Computed values

Within DFT-r2SCAN, NbMo2Pt2Ga6 in Cm is found to have a density of 10.67 g/cm³, a mean distance to the nearest neighbour of 2.596 Å, a lattice constant a of 9.813 Å, a lattice constant b of 2.994 Å, a lattice constant c of 11.98 Å and a β of the conventional cell of 104.8 °.
CdZn2Te3 in P3m1 was studied in DFT-PBEsol, where its density equals 5.773 g/cm³, its mean distance to the nearest neighbour equals 2.657 Å, its lattice constant a equals 4.386 Å, its lattice constant c equals 10.81 Å and its mean distance from the Te site to its 4 nearest neighbours equals 2.693 Å.
C3Ge2PbSi4 in Imm2, no. 44 was studied in r2SCAN+rVV10, where its density equals 5.160 g/cm³, its mean distance to the nearest neighbour equals 2.037 Å, its lattice constant a equals 3.152 Å, its lattice constant b equals 3.235 Å, its lattice constant c equals 31.61 Å and its mean distance from the Pb site to its 2 nearest neighbours equals 2.402 Å.
Within DFT-PBEsol, CCsO5Pu in P6_3/mmc, no. 194 is found to have a density of 5.831 g/cm³, a mean distance to the nearest neighbour of 1.717 Å, a lattice constant a of 5.069 Å, a lattice constant c of 12.00 Å and a mean distance from the Cs site to its 12 nearest neighbours of 3.290 Å.
Within DFT-r2SCAN, the Ca-Mg-Ni-Ga compound Ca2MgNi4Ga3 in P-4m2, no. 115 is found to have a density of 5.383 g/cm³, a mean distance to the nearest neighbour of 2.545 Å, a lattice constant a of 4.148 Å, a lattice constant c of 9.832 Å and a mean distance from the Ga site to its first shell of neighbours of 2.409 Å.
the Li-V-Rh-Tl compound LiVRhTl in F-43m, no. 216 was studied in DFT-PBEsol, where its density equals 10.15 g/cm³, its mean distance to the nearest neighbour equals 2.687 Å, its lattice constant a equals 6.205 Å and its mean distance from the V site to its 8 nearest neighbours equals 2.687 Å.
Within DFT-r2SCAN, ZnTe in P63mc (started as P63mc (form 2)) is found to have a density of 5.612 g/cm³, a mean distance to the nearest neighbour of 2.644 Å, a lattice constant a of 4.315 Å, a lattice constant c of 14.16 Å and a shortest distance from Zn to another atom of 2.642 Å. In experiments on ZnTe (cubic, F-43m), the density is 5.636 g/cm³ (single crystal, 298 K).
the Al-Mo compound Al2Mo5 in C2/m, no. 12 was studied in DFT-r2SCAN, where its density equals 8.198 g/cm³, its mean distance to the nearest neighbour equals 2.645 Å, its lattice constant a equals 9.689 Å, its lattice constant b equals 3.192 Å, its lattice constant c equals 7.048 Å and its β of the conventional cell equals 97.31 °.
the Y-Pd-Cd compound YPdCd in P-62m, no. 189 was studied in DFT-r2SCAN, where its density equals 7.881 g/cm³, its mean distance to the nearest neighbour equals 2.872 Å, its lattice constant a equals 7.644 Å, its lattice constant c equals 3.844 Å and its mean distance from the Cd site to its 4 nearest neighbours equals 2.817 Å. In experiments on YPdCd (P-62m), a = 7.56 Å (Guinier powder X-ray diffraction).
Hg2PbS2Se in C2, no. 5 was studied in r2SCAN+rVV10, where its density equals 7.995 g/cm³, its mean distance to the nearest neighbour equals 2.485 Å, its lattice constant a equals 7.363 Å, its lattice constant b equals 4.275 Å, its lattice constant c equals 10.04 Å and its β of the conventional cell equals 98.91 °.
Within DFT-r2SCAN, TiCr5Ga2 in P-4m2 (-1.5% uniaxial strain along [100]) is found to have a density of 7.530 g/cm³, a longest distance from Ti to its first shell of neighbours of 2.334 Å and a mean transverse strain of 0.522 %.
Within DFT-PBEsol, Ni7Pt in P4/mmm is found to have a density of 11.40 g/cm³, a mean distance to the nearest neighbour of 2.460 Å, a lattice constant a of 3.539 Å, a lattice constant c of 7.045 Å and a mean distance from the Ni site to its first shell of neighbours of 2.587 Å.
S2Se4TaW2 in P3m1, no. 156 was studied in r2SCAN+D3(BJ), where its density equals 8.289 g/cm³, its mean distance to the nearest neighbour equals 2.508 Å, its lattice constant a equals 3.308 Å, its lattice constant c equals 19.63 Å and its mean distance from the W site to its 6 nearest neighbours equals 2.531 Å.
Within DFT-HSE06, PbHg4Se5 in I-4m2 is found to have a density of 7.408 g/cm³, a mean distance to the nearest neighbour of 2.712 Å, a lattice constant a of 4.440 Å, a lattice constant c of 31.94 Å and a mean distance from the Se site to its 4 nearest neighbours of 2.738 Å.
the Ag-Co compound Ag8Co in I4/mmm, no. 139 was studied in DFT-PBEsol (remark: not the ground state), where its density equals 10.58 g/cm³, its mean distance to the nearest neighbour equals 2.779 Å, its lattice constant a equals 8.484 Å, its lattice constant c equals 4.020 Å and its mean distance from the Co site to its 12 nearest neighbours equals 2.799 Å.
Ta3Cr7FeAl in P3m1 was studied in DFT-r2SCAN, where its density equals 10.36 g/cm³, its mean distance to the nearest neighbour equals 2.515 Å, its lattice constant a equals 4.795 Å, its lattice constant c equals 7.968 Å and its mean distance from the Cr site to its first shell of neighbours equals 2.563 Å.
Within r2SCAN+D3(BJ), the hafnium titanium zirconium selenide HfTiZr2Se8 in C2, no. 5 is found to have a density of 5.869 g/cm³, a mean distance to the nearest neighbour of 2.615 Å, a lattice constant a of 12.28 Å, a lattice constant b of 7.444 Å, a lattice constant c of 6.440 Å and a β of the conventional cell of 90.01 °.
CoAsS in Pmn21 (started as P21) was studied in DFT-r2SCAN, where its density equals 6.261 g/cm³, its mean distance to the nearest neighbour equals 2.267 Å, its lattice constant a equals 3.464 Å, its lattice constant b equals 4.583 Å, its lattice constant c equals 5.543 Å and its shortest distance from Co to another atom equals 2.244 Å. When CoAsS (cobaltite, Pca21) is measured, the density is 6.33 g/cm³ (from specific gravity).
Within DFT-PBEsol, the Mo-W-Al-Co compound MoWAl2Co4 in Amm2, no. 38 is found to have a density of 9.659 g/cm³, a mean distance to the nearest neighbour of 2.441 Å, a lattice constant a of 4.108 Å, a lattice constant b of 5.241 Å, a lattice constant c of 9.096 Å and a mean distance from the Al site to its 12 nearest neighbours of 2.601 Å.
Within DFT-PBEsol, the Nb-Cu compound NbCu7 in Fm-3m, no. 225 ((001) biaxial strain, ε = -0.8%) is found to have a density of 9.033 g/cm³, a mean distance to the nearest neighbour of 2.578 Å, a shortest distance from Cu to its first shell of neighbours of 2.578 Å, a longest distance from Cu to its first shell of neighbours of 2.604 Å and a strain normal to the (001) plane of 1.129 %.
the U-Rh-Sn compound URh2Sn2 in I4/mmm, no. 139 was studied in DFT-PBEsol (remark: not the ground state), where its density equals 11.15 g/cm³, its mean distance to the nearest neighbour equals 2.713 Å, its lattice constant a equals 4.230 Å, its lattice constant c equals 11.34 Å and its mean distance from the Sn site to its 5 nearest neighbours equals 2.606 Å.
HgSeSnTe in P3m1, no. 156 was studied in r2SCAN+rVV10, where its density equals 6.720 g/cm³, its mean distance to the nearest neighbour equals 2.781 Å, its lattice constant a equals 4.290 Å, its lattice constant c equals 16.30 Å and its mean distance from the Hg site to its first shell of neighbours equals 2.704 Å.
Within DFT-r2SCAN, the Zr-Pt-Ga compound ZrPt2Ga in P4_2/mmc, no. 131 is found to have a density of 13.72 g/cm³, a mean distance to the nearest neighbour of 2.726 Å, a lattice constant a of 6.843 Å, a lattice constant c of 5.698 Å and a mean distance from the Ga site to its first shell of neighbours of 2.874 Å.
TaSn2PtTe8 in P3m1 was studied in r2SCAN+rVV10, where its density equals 7.661 g/cm³, its mean distance to the nearest neighbour equals 2.851 Å, its lattice constant a equals 4.020 Å, its lattice constant c equals 25.31 Å and its mean distance from the Te site to its 3 nearest neighbours equals 2.852 Å.